crystal, space group, case, observed, method, calculated band gap [eV]
hexaiododisilane (SiI3), C2/m, using the SiBr3 cell parameters, -, DFT (LDA), 2.07
PtAu, P4/mmm, -1% biaxial strain in the (110) plane, "unstrained Au0.5Pt0.5 (alloy): band gap 0 eV (metallic, no gap)", DFT-PBE, 0.00
MoSSe, -, freestanding sheet, -, GLLB-SC, 2.16
beta-yttrium pyrosilicate, -, uniaxially strained by +1% along [010], -, PBE0@PBE, 7.32
Ba3SnS5, I4/mcm, -, -, r²SCAN+D3(BJ), 2.03
AlGe2TaO6, Fm-3m, -, -, mBJ, 2.88
Ga5AlN6, Cm, uniaxially strained by -3.6% along [010], -, DFT (LDA), 2.06
sodium lanthanum titanate (NaLaTi2O6), P4/mmm, at 12 GPa, -, PBE0, 4.33
iron carbide (Fe3C), Pnma, ε_biax = -1.6% in the (001) plane, "unstrained Fe3C (Pnma): band gap 0 eV (a metal, no gap)", revPBE, 0.00
HfO2, P42/nmc, +2% biaxial strain in the (001) plane, "unstrained HfO2 (monoclinic, P21/c): band gap 5.7 eV", GW (G₀W₀@LDA), 6.17
alpha-silver(II) fluoride, -, -, "band gap 2.2 eV (alpha-AgF2, ceramic, spectroscopic ellipsometry)", r²SCAN+rVV10, 0.00
CsLiCdF4, P4/mmm, using the CsLiCoF4 cell parameters, -, DFT-r2SCAN, 3.81